Calculated properties

* CoNi3 (I4/mmm, tetragonal), +2% axial strain in the [001] direction: WC mean density of states in a window of roughly ±0.2 eV centred on EF 1.266 states/eV per atom, Fermi velocity averaged over the Fermi surface 2.647 10⁵ m/s, spin polarization around the Fermi energy -74.48 %, largest on-site spin moment 1.684 μB; vs observed: unstrained CoNi3 (alloy, Fm-3m): ordered moment 1.9 μB (for Co, neutron diffuse scattering)
* Sn3Ge5S3Se5, sheet: HSEsol (remark: doubtful) ionization energy 5.15 eV
* L10 NiFe (P4/mmm), +1% biaxial strain in the (001) plane: r2SCAN magnetic moment per atom 1.74 μB/atom; vs observed: unstrained Fe0.5Ni0.5 (alloy, Fm-3m): saturation moment per atom 1.69 μB (experimental value quoted from Swartzendruber et al.)
* Al4TeSeS2 (P3m1): MACE-MPA-0+D3(BJ) (machine-learned potential) bulk modulus 27 GPa
* InGaSSe (P-6m2): PET-OMat-S+D3(BJ) (machine-learned potential) (remark: without LO-TO splitting) maximum zone-center phonon frequency (no LO-TO splitting) 316 cm^-1
* Li2InHg (Fm-3m), at 2 GPa: LDA atomic volume 16.3 Å³/atom
* bcc cesium: PBEsol mean density of states in a window of roughly ±0.2 eV centred on EF 1.282 states/eV per atom, Fermi velocity averaged over the Fermi surface 5.317 10⁵ m/s
* CuCdCrF6 (P-31c): r2SCAN largest on-site spin moment 2.960 μB
* Ca3AsSb (Pm-3m, cubic), +1.2% axial strain in the [110] direction: PBE+D3(BJ) strain energy Es 0.711 meV atom⁻¹, σ (uniaxial, tension positive) 0.602 GPa
* B2 RuZr (Pm-3m), on the lattice of CuZr: LAK mean density of states in a window of roughly ±0.2 eV centred on EF 0.226 states/eV per atom, Fermi velocity averaged over the Fermi surface 6.785 10⁵ m/s
* MnNiCoPd (P4mm): PBEsol magnetic moment per atom 1.61 μB/atom
* Mg3N2O8 (P21/c, monoclinic): PBE0 calculated Eg 7.87 eV
* LuCo3B2 (P6/mmm, hexagonal), lattice parameters set to ScCo3B2 values: PBE mean density of states in a window of roughly ±0.2 eV centred on EF 0.548 states/eV per atom, largest on-site spin moment 0.000 μB
* chromium(III) telluride (Cr2Te3) (R-3, rhombohedral), +3.6% [0001] uniaxial strain, lateral dimensions fixed: PBEsol largest on-site spin moment 2.857 μB, strain energy Es 5.768 meV atom⁻¹, σ (uniaxial, tension positive) 2.146 GPa; vs observed: Cr2Te3 (P-31c): ordered moment 2.78 μB (for Cr, the largest of three Cr sites, by neutron scattering, on a single crystal)
* tungsten disulfide (WS2) (Pa-3, cubic): LDA bulk modulus 178 GPa; vs observed: WS2 (P63/mmc): bulk modulus 61 GPa
* Zn6S3SeTe2 (P3m1, trigonal), +1.6% biaxial strain parallel to (0001): PBE calculated Eg 0.68 eV
* HfNbIr2O8 (C2/m, monoclinic): SevenNet-0 (machine-learned potential) atomic volume 11.8 Å³/atom
* 2H-MoTe2 (P63/mmc): vdW-DF-cx softest optical mode frequency at q = 0 (negative if unstable) 30.42 cm^-1
* YGa2BN4 (Pm, monoclinic), lattice parameters set to ScGa2BN4 values: PBE harmonic average of the effective mass of holes over crystal directions 1.268 m_0
* AgSe (Cccm, orthorhombic): PBEsol (remark: doubtful: it includes the strain energy of another functional's geometry) heat of formation 0.01 eV per atom
* tetragonal LiH2N: r2SCAN (remark: without LO-TO splitting) maximum zone-center phonon frequency (no LO-TO splitting) 3508 cm^-1; vs observed: highest zone-centre phonon 3324 cm⁻¹ (tetragonal lithium amide, powder, Raman microscopy)
* rock-salt HfC (Fm-3m): PBE atomic volume 12.6 Å³/atom
* K3TaO8 (I-42m), +1.5% biaxial strain in the (001) plane: PBEsol atomic volume 15.3 Å³/atom
* PbCdSe2 (R3m, rhombohedral): PET-OMat-S (machine-learned potential) heat of formation -0.50 eV per atom
* GeSc2Se2Te2 (I-4m2, tetragonal), +1.6% biaxial strain parallel to (001): SevenNet-l3i5 (machine-learned potential) strain energy Es 4.959 meV atom⁻¹, mean in-plane stress (negative in compression) 1.780 GPa
* CuZn4O5 (Imm2, orthorhombic): MACE-MPA-0 (machine-learned potential) softest optical mode frequency at q = 0 (negative if unstable) 64.08 cm^-1
* Au3AgSn4 (Pmma, orthorhombic): PBE mean density of states in a window of roughly ±0.4 eV centred on EF 0.369 states/eV per atom
* Ta2HfC3 (I4/mmm): PBEsol atomic volume 11.3 Å³/atom
* indium(I) iodide (InI) (Cmcm, orthorhombic), -1.6% axial strain in the [010] direction: PBEsol calculated minimum direct energy gap 0.911 eV
* Pb2Sn4SSe5 (Cm, monoclinic), -0.5% axial strain in the [001] direction: r2SCAN calculated minimum direct energy gap 0.222 eV
* AlInGa2S6 (R3), +3% uniaxial strain along [11-20], other dimensions held: PBE+D3 strain energy Es 7.185 meV atom⁻¹, σ (uniaxial, tension positive) 3.826 GPa
* TaNbCN (P3m1, trigonal): PBEsol atomic volume 10.9 Å³/atom